Computed values

When fergusonite SmNbO4 is calculated with r²SCAN (remark: 4f levels left out), the gap slope with pressure is -14.9 meV/GPa, the calculated gap slope with log volume is 2.00 eV, the calculated least direct gap slope with log volume is -0.77 eV and the hydrostatic bulk modulus is 134 GPa.

We ran r²SCAN on orthorhombic CoGeTe (#61) and found that its gap slope with pressure is -3.2 meV/GPa, its calculated gap slope with log volume is 0.36 eV, its calculated least direct gap slope with log volume is 0.05 eV and its hydrostatic bulk modulus is 111 GPa.

We ran r²SCAN on RbYO2 (R-3m) and found that its gap slope with pressure is 8.4 meV/GPa, its calculated gap slope with log volume is -0.73 eV, its calculated least direct gap slope with log volume is -0.31 eV and its hydrostatic bulk modulus is 86.8 GPa.

We ran r²SCAN on rhombohedral CuNbO3 (#167) and found that its gap slope with pressure is 3.6 meV/GPa, its calculated gap slope with log volume is -0.82 eV, its calculated least direct gap slope with log volume is -0.99 eV and its hydrostatic bulk modulus is 227 GPa.

We ran r²SCAN+rVV10 on triclinic C14H28N2O12Zn (#2) and found that its gap slope with pressure is 1.8 meV/GPa, its calculated gap slope with log volume is -0.03 eV, its calculated least direct gap slope with log volume is -0.36 eV and its hydrostatic bulk modulus is 18.2 GPa.

We ran r²SCAN+U on rhombohedral Ba2Ta3WO12 (#166) and found that its gap slope with pressure is 28.2 meV/GPa, its calculated gap slope with log volume is -2.86 eV, its calculated least direct gap slope with log volume is -2.50 eV, its log moment slope with log volume is 0.09 and its hydrostatic bulk modulus is 101 GPa.

When tetragonal ordered Hf0.5Ti0.5O2 (#119) is calculated with r²SCAN, the gap slope with pressure is 4.2 meV/GPa, the calculated gap slope with log volume is -0.81 eV, the calculated least direct gap slope with log volume is -2.48 eV and the hydrostatic bulk modulus is 192 GPa. Experimentally, Hf0.5Ti0.5O2 (columbite-type (alpha-PbO2), disordered cations, Pbcn) has a bulk modulus of 147 GPa (ceramic, 300 K, high-pressure x-ray diffraction).

We ran r²SCAN on tetragonal K4Al2Nb11O20F (#139) and found that its gap slope with pressure is -11.5 meV/GPa, its calculated gap slope with log volume is 1.78 eV and its hydrostatic bulk modulus is 154 GPa.

When trigonal BiRuSbO6 (#163) is calculated with r²SCAN, the gap slope with pressure is -5.3 meV/GPa, the calculated gap slope with log volume is 0.73 eV, the calculated least direct gap slope with log volume is 0.72 eV, the log moment slope with log volume is 0.31 and the hydrostatic bulk modulus is 138 GPa.

When LiSr4Si4N8F (P4nc) is calculated with r²SCAN, the gap slope with pressure is 54.0 meV/GPa, the calculated gap slope with log volume is -7.06 eV, the calculated least direct gap slope with log volume is -7.06 eV and the hydrostatic bulk modulus is 131 GPa.

When monoclinic BiMgGa2O6 (#15) is calculated with r²SCAN, the gap slope with pressure is -6.1 meV/GPa, the calculated gap slope with log volume is 0.72 eV, the calculated least direct gap slope with log volume is 0.37 eV, the log moment slope with log volume is 0.22 and the hydrostatic bulk modulus is 118 GPa.

When monoclinic CH3O3PSn (#14) is calculated with r²SCAN+rVV10, the gap slope with pressure is -82.1 meV/GPa, the calculated gap slope with log volume is 1.36 eV, the calculated least direct gap slope with log volume is 1.36 eV and the hydrostatic bulk modulus is 16.6 GPa.